Computed values

| Crystal | Symmetry | Method | Average volume per atom [Å^3/atom] | measured |
|---|---|---|---|---|
| K5InSe4 | Pbca, No. 61 | r²SCAN+rVV10 | 36.9 | - |
| AgCuInGaTe4 | I-4, No. 82 | r²SCAN+rVV10 | 30.0 | - |
| Li2MgNb4O8 | P2/m, No. 10 | r2SCAN | 10.4 | - |
| Ta3Ru2 | Cmmm | r2SCAN | 16.1 | - |
| Tb18CuAl5 | P-62m, No. 189 | r2SCAN | 26.6 | - |
| SrFe2OS2 | Pmmn, No. 59 | r2SCAN | 18.7 | - |
| MgRhPdSb | P4/nmm, No. 129 | r2SCAN | 16.4 | - |
| HgS | C2/c, No. 15 | r2SCAN | 25.5 | HgS (F-43m): volume 25.05 Å³/atom (diffraction) |
| MgCuGe | F-43m, No. 216 | PBEsol | 16.8 | - |
| Be4AlPSe4 | Cmc21, No. 36 | HSE06 | 17.8 | - |
| Ba6IrPt | R3, No. 146 | r2SCAN | 51.4 | - |
| Fe2CoNi5 | I4/mmm, No. 139 | r2SCAN | 10.8 | - |
| sulvanite-type Cu3TaSe4 | - | r2SCAN | 22.8 | - |
| BaCdSnP2 | R-3m, No. 166 | r²SCANh | 26.8 | - |
| KPo4Te3 | R-3m, No. 166 | r²SCAN+rVV10 | 36.3 | - |
| PdSnS4 | R-3m, No. 166 | r²SCAN+rVV10 | 21.0 | - |